Computed values

NaLiMgS2 (P3m1) by DFT (PBEsol) (remark: doubtful; without LO-TO splitting) => highest-frequency Γ mode without LO–TO splitting 407 1/cm
calcium metavanadate (CaV2O6) (C2/m, #12), -0.5% uniaxial strain along [001] by DFT (PBEsol) => volume 14.7 Å^3/atom
HfTi2WN4 (Pmm2, #25) by SevenNet-0 (machine-learned potential) (remark: without LO-TO splitting) => highest-frequency Γ mode without LO–TO splitting 644 1/cm
Ba2GaSi (Amm2, #38) by DFT (PBEsol) => lowest optical phonon frequency at Γ (imaginary shown as negative) 64.49 1/cm, electron-phonon coupling constant λ 1.001, mean free path of electrons at room temperature 1.825 nm
Hf2Au2CuZnAl2 (P-4m2, #115) by DFT (PBEsol) => bulk modulus B0 144 GPa
Rb2LiTeH (P4/mmm, #123) by r2SCAN meta-GGA => direction-averaged hole mass mh (harmonic mean) 0.642 m₀
Cr2Ta2C3 (C2/m), +2% biaxial strain in the (010) plane by SevenNet-l3i5 (machine-learned potential) => lowest optical phonon frequency at Γ (imaginary shown as negative) 83.58 1/cm
LaAu2Pt3 (Cmmm) by MACE-MPA-0 (machine-learned potential) => Voigt–Reuss–Hill shear modulus 44.62 GPa, Young's modulus (Voigt–Reuss–Hill average) 120.7 GPa, Poisson's ratio (Voigt–Reuss–Hill average) 0.352, longitudinal acoustic velocity (polycrystalline average) 3.556 km s⁻¹, transverse wave speed cT in a polycrystalline solid 1.700 km s⁻¹, Debye temperature from elastic constants 209.5 K
Mo2ZrN (Cmmm) by rev-vdW-DF2 (remark: doubtful: it includes the strain energy of another functional's geometry) => ΔHf -0.53 eV per atom
γ-TiCu (P4/nmm), -1.2% biaxial strain in the (100) plane by r2SCAN meta-GGA => volume 14.0 Å^3/atom; vs experiment: unstrained TiCu (P4/nmm): volume 14.22 Å³/atom (diffraction)
Ba4Te3O (Pm-3m, #221) by rMS-RPBEl => ΔHf -1.74 eV per atom
Ag7Sn (Fm-3m), +1.5% biaxial strain in the (111) plane, other dimensions held by r2SCAN+SOC => density of states within about 0.2 eV of the Fermi energy 0.248 states/eV per atom, energy relative to the unstrained structure 5.406 meV atom⁻¹, mean in-plane stress σ∥ (positive = tensile) 3.055 GPa
In7N2P4As (R3m, #160), -1.5% uniaxial strain along [11-20] by PET-MAD-S 1.6 (machine-learned potential) => volume 22.8 Å^3/atom
ordered AlP0.4As0.6 (I-4m2, #119) by DFT (PBEsol) => transverse wave speed cT in a polycrystalline solid 3.618 km s⁻¹, Debye temperature from elastic constants 428.6 K
Sc3Ga (I4/mmm, #139) by PET-OMat-S (machine-learned potential) => lowest optical phonon frequency at Γ (imaginary shown as negative) 58.82 1/cm
K2PbZnF6 (Fm-3m, #225) by PET-MAD-S 1.6+D3(BJ) (machine-learned potential) => lowest optical phonon frequency at Γ (imaginary shown as negative) -104.3 1/cm
copper(II) metasilicate (CuSiO3) (Pmma, #51), +1% biaxial strain in the (001) plane by HSE06+D3(BJ) (remark: not the ground state) => maximum site-projected spin moment 0.779 μB, energy relative to the unstrained structure 1.347 meV atom⁻¹, mean in-plane stress σ∥ (positive = tensile) 1.919 GPa
ScZrRuZn (F-43m, #216) by sX-LDA => theoretical band-gap energy 0.00 eV
NbNiIrPt (Pmmm, #47) by r2SCAN meta-GGA => volume 14.3 Å^3/atom
ordered Mg0.5Cd0.5O (R3m, #160), at 4 GPa by AM05 (remark: without LO-TO splitting) => highest-frequency Γ mode without LO–TO splitting 582 1/cm
Cd2Zn3S4Se (Imm2, #44) by Stillinger-Weber (force field) => lowest optical phonon frequency at Γ (imaginary shown as negative) 52.06 1/cm
MnPt5 (Cmmm, #65) by PET-OMat-S (machine-learned potential) => lowest optical phonon frequency at Γ (imaginary shown as negative) 88.65 1/cm
Pb2C (I-4m2) by LAK (remark: doubtful) => density of states within about 0.2 eV of the Fermi energy 0.432 states/eV per atom
ordered Rb0.5Li0.5Cl (P4/nmm, #129) by DFT-LDA (remark: doubtful) => direction-averaged hole mass mh (harmonic mean) 1.040 m₀
CuGeAs2 (I-42d) by PET-OMAD-S (machine-learned potential) => Voigt–Reuss–Hill shear modulus 12.07 GPa, Young's modulus (Voigt–Reuss–Hill average) 34.35 GPa, elastic stiffness constant C11 82.26 GPa, elastic stiffness constant C12 75.44 GPa, elastic stiffness constant C13 66.55 GPa, elastic stiffness constant C33 85.65 GPa
Sr2Sn (Fm-3m, #225) by DFT (PBEsol) => theoretical Eg^dir 0.415 eV
NaAlAsH (P63mc), on the lattice of NaAlPH by PET-OMat-S (machine-learned potential) (remark: without LO-TO splitting) => highest-frequency Γ mode without LO–TO splitting 1642 1/cm
strontium orthogermanate (Sr2GeO4) (Ama2, #40), -1% biaxial strain in the (010) plane by r2SCAN meta-GGA => longest O–neighbour distance in the first coordination sphere 1.771 Å, out-of-plane strain normal to (010) 1.510 %
SrTaO3 (P4/mbm, #127) by r2SCAN+D3(BJ)-ATM => density of states within about 0.4 eV of the Fermi energy 0.234 states/eV per atom
InBi3Ta4O16 (P1, #1) by r2SCAN meta-GGA (remark: doubtful: the cell and its end members may not have kept one structure) => ΔE_mix vs. P-1 BiTaO4 and P-1 InTaO4 13.96 meV atom⁻¹
Li2In2STe3 (C2, #5) by MACE-MPA-0 (machine-learned potential) (remark: without LO-TO splitting) => highest-frequency Γ mode without LO–TO splitting 339 1/cm
SrFe2S4 (I4/m, #87) by SevenNet-l3i5 (machine-learned potential) => volume 19.4 Å^3/atom